Simulation summary

Q: What does DFT (PBEsol) give for NaKRbSb in P-3m1, trigonal?
A: The bulk modulus is 14 GPa.

Q: What does r2SCAN+rVV10 give for the (110) facet of Ni$_2$P$_2$O$_7$ in C2/m, monoclinic (5.0 Å film) (remark: not the ground state)?
A: The magnetic moment is 0.36 μB/atom.

Task: estimate the DFT (PBEsol) result for the (11-20) surface of FeCo3 in R-3m (6.2 Å film).
Answer: density of states within about 0.2 eV of the Fermi level 1.202 states/eV per atom, spin polarisation near the Fermi level -70.45 % and largest spin moment on one atom 2.944 μB

Task: estimate the vdW-DF result for the (010) facet of Mo$_3$TaTi in Fmm2, orthorhombic (9.1 Å film) (remark: doubtful: it includes the strain energy of another functional's geometry).
Answer: surface energy 2.40 J/m2

Task: estimate the r2SCAN meta-GGA result for the (10-11) surface of In6Al7 in R-3m (9.5 Å film).
Answer: work function 4.04 eV

Task: estimate the SCAN+rVV10 result for N substituting for Se (next to 2 Pd and 1 Sn) in PdSnSe4 in C2/m (1 in 24).
Answer: substitution energy 3.12 eV

Experiment gives undoped TaNO (P21/c) a band gap of 2.4 eV (powder, diffuse reflectance).
Q: What does HSE12s give for a neutral tantalum-site vacancy in TaNO in I4$_1$md, tetragonal (30-atom cell)?
A: The calculated widest gap near the Fermi level is 2.140 eV, the calculated gap between filled and empty levels is 2.140 eV, the net spin moment of the cell is 3 μB and the largest spin moment on one atom is 1.548 μB.

Task: estimate the r2SCAN meta-GGA result for Mo$_2$TlNdO$_8$ in P4/nnc, tetragonal.
Answer: largest spin moment on one atom 2.926 μB